We ran AM05 on ZnTe (F-43m) and found that its volume is 28.2 Å³ per atom. Measurements on it find a volume of 28.22 Å³/atom (diffraction).
When In3Ga2As4Sb (R3m) (at 3 GPa) is calculated with optPBE-vdW, the volume is 27.4 Å³ per atom.
When YGaAl₃N₅ (Imm2) (at the lattice parameters of InGaAl₃N₅) is calculated with DFT (r2SCAN) (remark: without LO-TO splitting), the highest zone-center phonon frequency is 826 cm⁻¹.
When SrCu₂O₂ (I4₁/amd) (ε = +1.6% along [110], all other strain components zero) is calculated with DFT (LDA), the calculated smallest direct gap is 1.678 eV. Measurements on unstrained SrCu2O2 (tetragonal, I41/amd) find an optical gap of 3.3 eV (direct, approximate).
When YPd2Ga (P63/mmc) (at 9 GPa) is calculated with vdW-DF3-opt1, the volume is 17.1 Å³ per atom.
When Rh₂ZnIn (P4/mmm) ((110)-plane biaxial strain: +2%) is calculated with DFT (LDA), the lowest optical phonon at the zone centre (negative if imaginary) is 112.5 cm⁻¹.
When NaHgSbS₄ (I4̄) is calculated with hybrid DFT (HSE06) (remark: without LO-TO splitting), the highest zone-center phonon frequency is 384 cm⁻¹.
We ran DFT-PBEsol on Cs₂Li₃At₅ (C2/m) ((100)-plane biaxial strain: +2.4%) (remark: without LO-TO splitting) and found that its highest zone-center phonon frequency is 287 cm⁻¹.
When Ti₃Mg₂ (R3̄m) is calculated with DFT-PBEsol (remark: without LO-TO splitting), the highest zone-center phonon frequency is 316 cm⁻¹.
When 4H-tin(IV) sulfide (under +2.25% shear between [11̄00] and [112̄0]) is calculated with optB88-vdW, the lowest optical phonon at the zone centre (negative if imaginary) is 30.84 cm⁻¹.
When HfTaW (Imma) is calculated with PET-MAD-S 1.6 (machine-learned potential), the volume is 19.1 Å³ per atom.
We ran HISS on Pd₁₀ZnAg (C2/m) and found that its calculated band gap is 0.00 eV.
When Cs₂SeI₄ (I4/mmm) ((001)-plane biaxial strain: +1.5%) is calculated with TM, the volume is 50.7 Å³ per atom.
When HfSnGe₂O₈ (Imm2) is calculated with DFT (r2SCAN), the volume is 10.9 Å³ per atom.
We ran MACE-MPA-0 (machine-learned potential) on LiHg₂BSe₄ (I4̄) and found that its elastic constant C44 is 21.82 GPa, its Poisson's ratio (Hill average) is 0.331, its longitudinal speed of sound in a polycrystal is 3.240 km/s, its transverse speed of sound in a polycrystal is 1.627 km/s and its elastic Debye temperature is 188.7 K.
When NbW₄Mo (C2/m) (-1.5% axial strain in the [010] direction) is calculated with DFT (r2SCAN), the lowest optical phonon at the zone centre (negative if imaginary) is 145.0 cm⁻¹.
We ran DFT-PBEsol on ZnHgSeTe (P3m1) (-3% biaxial strain in the (001) plane) and found that its volume is 27.2 Å³ per atom.
We ran DFT (r2SCAN) on Pd2NiSn (Fm-3m) (on the lattice of Pd2AgSn) and found that its calculated band gap is 0.00 eV.
We ran DFT (LDA) on BN (boron nitride) (P6̄m2) (remark: without LO-TO splitting) and found that its highest zone-center phonon frequency is 1398 cm⁻¹. Measurements on BN (hexagonal, P63/mmc) find a highest zone-centre phonon of 1370 cm⁻¹ (Lorentz oscillator parameters from literature infrared data).
When MgCdO₂ (R3m) (at 8 GPa) is calculated with DFT-PBEsol (remark: doubtful), the static dielectric constant is 8.0.
We ran DFT-PBEsol on KLaSTe (R3m) and found that its lowest optical phonon at the zone centre (negative if imaginary) is 89.13 cm⁻¹, its mean lattice thermal conductivity at 300 K is 2.138 W/(m K), its lattice thermal conductivity across the c axis at 300 K is 2.652 W/(m K), its lattice thermal conductivity along the c axis at 300 K is 1.110 W/(m K) and its mean lattice thermal conductivity at 300 K with a single isotope of each element is 2.163 W/(m K).
We ran DFT (r2SCAN) on TiPt₃ (I4/mmm) and found that its lowest optical phonon at the zone centre (negative if imaginary) is 101.3 cm⁻¹.
When MgVO₃ (Cmcm) (+1.6% biaxial (100) strain at constant perpendicular cell length) is calculated with DFT-PBEsol, the calculated band gap is 0.99 eV.
We ran r2SCAN+SOC on LaAgSeS (P3m1) and found that its mean electron effective mass is 0.49 electron masses.